Calculated properties

| compound | space group | system | theory | remark | result | experimental value |
|---|---|---|---|---|---|---|
| CO2-III | Cmce | - | HSE06+D3 | doubtful: two programs disagree under rVV10 | lattice constant a 5.583 Å; unit-cell edge length b 4.969 Å | - |
| BaV<sub>3</sub>O<sub>8</sub> | P2<sub>1</sub>/m, #11 | - | PBEsol | - | lattice constant a 7.390 Å; unit-cell edge length b 5.497 Å; cell parameter along the c axis 8.187 Å; density ρ 4.381 g/cm^3; average nearest-neighbour interatomic distance 1.763 Å; lattice angle β of the conventional cell 107.6 degrees | a = 7.432, b = 5.549, c = 8.2 Å (monoclinic, powder XRD, on the paper's own axes) |
| Pd<sub>5</sub>SnTe<sub>2</sub> | I4/mmm, #139 | +2% biaxial strain in the (001) plane | r2SCAN+D3(BJ) | - | lattice constant a 4.092 Å; cell parameter along the c axis 19.08 Å; density ρ 9.415 g/cm^3; average nearest-neighbour interatomic distance 2.683 Å; shortest bond length from Sn to its first coordination sphere 2.804 Å; maximum first-shell Sn–neighbour separation r<sub>max</sub> 2.894 Å | - |
| Y<sub>3</sub>Ta<sub>2</sub>N<sub>5</sub>O<sub>2</sub> | I4/mmm, #139 | at 5 GPa | HSE06 | - | lattice constant a 3.982 Å; cell parameter along the c axis 19.51 Å; density ρ 7.846 g/cm^3; average nearest-neighbour interatomic distance 2.097 Å; shortest bond length from N to its first coordination sphere 1.960 Å; maximum first-shell N–neighbour separation r<sub>max</sub> 1.997 Å | - |